Computed values

formula & space group & functional & remark & result & expt. \\
\hline
SrFeO2Cl & C2/m & DFT-HSE06 & - & calculated smallest valence-to-conduction band separation at the same k-point 3.66 eV & - \\
Na$_{2}$U$_{3}$Se$_{8}$ & C2/m & DFT-HSE06 & - & calculated smallest valence-to-conduction band separation at the same k-point 1.22 eV & - \\
Na4TeO5 & P-1 & DFT-HSE06 & - & calculated smallest valence-to-conduction band separation at the same k-point 4.17 eV; calculated E$_{g}$^SOC 4.03 eV; calculated SOC-corrected minimum direct gap 4.17 eV & - \\
TlCe2CuS4 & Cmcm & DFT-r2SCAN & - & calculated smallest valence-to-conduction band separation at the same k-point 0.44 eV; calculated E$_{g}$^SOC 0.36 eV & - \\
LiTlUS$_{3}$ & Cmcm & DFT-HSE06 & - & calculated smallest valence-to-conduction band separation at the same k-point 2.29 eV & - \\
KAuCl2 & R-3m & r²SCAN+rVV10 & - & calculated smallest valence-to-conduction band separation at the same k-point 3.68 eV; calculated E$_{g}$^SOC 3.04 eV & - \\
KCuP$_{3}$O$_{9}$ & P1 & DFT-HSE06 & - & calculated smallest valence-to-conduction band separation at the same k-point 4.35 eV & - \\
KTcH$_{2}$Br$_{8}$ & P$\bar{1}$ & DFT-HSE06 & - & calculated smallest valence-to-conduction band separation at the same k-point 1.40 eV & - \\
C$_{10}$H$_{9}$ClO$_{3}$ & P$\bar{1}$ & DFT-HSE06 & - & calculated smallest valence-to-conduction band separation at the same k-point 3.05 eV; calculated E$_{g}$^SOC 3.05 eV & - \\
BiInSn$_{2}$S$_{5}$ & Cmc2$_{1}$ & DFT-HSE06 & - & calculated smallest valence-to-conduction band separation at the same k-point 1.79 eV; calculated E$_{g}$^SOC 1.29 eV; calculated SOC-corrected minimum direct gap 1.33 eV & - \\
AgFeO$_{2}$ & C2/c & r²SCAN+U & - & calculated smallest valence-to-conduction band separation at the same k-point 1.47 eV & AgFeO2 (3-layer polytype, R-3m): optical gap 1.82 eV (powder, diffuse reflectance) \\
Nd$_{2}$Cu$_{2}$O$_{5}$ & Pbam & DFT-HSE06 & 4f levels left out & calculated smallest valence-to-conduction band separation at the same k-point 3.35 eV & - \\
HfFeRhAl & F-43m & DFT-HSE06 & - & calculated smallest valence-to-conduction band separation at the same k-point 0.88 eV; calculated E$_{g}$^SOC 0.65 eV & - \\
Ba$_{3}$ZrTi$_{2}$O$_{9}$ & P$\bar{3}$m1 & DFT-HSE06 & - & calculated smallest valence-to-conduction band separation at the same k-point 3.77 eV; calculated E$_{g}$^SOC 3.59 eV & - \\
BaAg2SiSe4 & I-42m & DFT-HSE06 & - & calculated smallest valence-to-conduction band separation at the same k-point 1.84 eV; calculated E$_{g}$^SOC 1.20 eV & band gap 1.83 eV (tetragonal) \\
MgZrV$_{2}$O$_{6}$ & P1 & DFT-HSE06 & - & calculated smallest valence-to-conduction band separation at the same k-point 2.94 eV & - \\
SrFeN$_{3}$ & Cmcm & GW (G0W0 from HSE06) & - & calculated smallest valence-to-conduction band separation at the same k-point 1.87 eV; calculated E$_{g}$^SOC 1.61 eV; quasiparticle renormalization factor Z at the VBM 0.74; Z factor at the conduction band edge 0.72 & - \\
BaAgPuTe3 & Cmcm & DFT-HSE06 & - & calculated smallest valence-to-conduction band separation at the same k-point 1.42 eV & - \\
KMnCrSe$_{3}$ & P2$_{1}$/m & DFT-HSE06 & - & calculated smallest valence-to-conduction band separation at the same k-point 1.89 eV & - \\
Rh2O3(II)-type Al$_{2}$O$_{3}$ & - & GW (G0W0 from r²SCAN) & - & calculated smallest valence-to-conduction band separation at the same k-point 8.99 eV; quasiparticle renormalization factor Z at the VBM 0.82; Z factor at the conduction band edge 0.86 & Al2O3 (R-3c): band gap 8.8 eV \\
AlBO$_{3}$ & Pnma & DFT-HSE06 & - & calculated smallest valence-to-conduction band separation at the same k-point 7.69 eV; calculated E$_{g}$^SOC 7.61 eV & - \\
Na$_{2}$CoSi$_{4}$O$_{10}$ & P$\bar{1}$ & r²SCAN+U & - & calculated smallest valence-to-conduction band separation at the same k-point 3.71 eV & - \\
NaTl$_{3}$Pu$_{2}$Se$_{6}$ & C2/m & DFT-HSE06 & - & calculated smallest valence-to-conduction band separation at the same k-point 0.81 eV & - \\
Cs3RbK2H6 (cesium rubidium potassium hydride) & C2/m & r²SCAN+rVV10 & - & calculated smallest valence-to-conduction band separation at the same k-point 2.84 eV & - \\
K$_{3}$PrTm$_{2}$Se$_{6}$ & C2/m & DFT-HSE06 & 4f levels left out & calculated smallest valence-to-conduction band separation at the same k-point 3.22 eV & - \\
In4SnTe7 & Pmn21 & DFT-HSE06 & - & calculated smallest valence-to-conduction band separation at the same k-point 1.53 eV; calculated E$_{g}$^SOC 1.43 eV; calculated SOC-corrected minimum direct gap 1.51 eV & - \\
TlHg$_{2}$PaCl$_{6}$ & Fm$\bar{3}$m & r²SCAN+rVV10 & - & calculated smallest valence-to-conduction band separation at the same k-point 1.44 eV; calculated E$_{g}$^SOC 1.30 eV & - \\
Ni3PoO6 & R3 & DFT-HSE06 & - & calculated smallest valence-to-conduction band separation at the same k-point 1.40 eV; calculated E$_{g}$^SOC 1.30 eV & - \\
C$_{7}$H$_{8}$N$_{2}$O$_{3}$S & P$\bar{1}$ & DFT-HSE06 & - & calculated smallest valence-to-conduction band separation at the same k-point 3.58 eV; calculated E$_{g}$^SOC 3.33 eV & - \\
CsPbCo$_{2}$Cl$_{8}$ & R$\bar{3}$ & DFT-HSE06 & - & calculated smallest valence-to-conduction band separation at the same k-point 0.18 eV & - \\
ordered Cd$_{0.5}$Zn$_{0.5}$Se & I$\bar{4}$2d & DFT-HSE06 & - & calculated smallest valence-to-conduction band separation at the same k-point 1.90 eV; calculated E$_{g}$^SOC 1.77 eV; calculated SOC-corrected minimum direct gap 1.77 eV & Cd0.5Zn0.5Se (alloy, F-43m): band gap 2.1 eV (experimental value quoted from Adachi's 2009 compilation) \\
Y$_{2}$MoO$_{3}$(SeO$_{3}$)$_{3}$ & P$\bar{1}$ & DFT-HSE06 & - & calculated smallest valence-to-conduction band separation at the same k-point 4.25 eV; calculated E$_{g}$^SOC 4.17 eV & - \\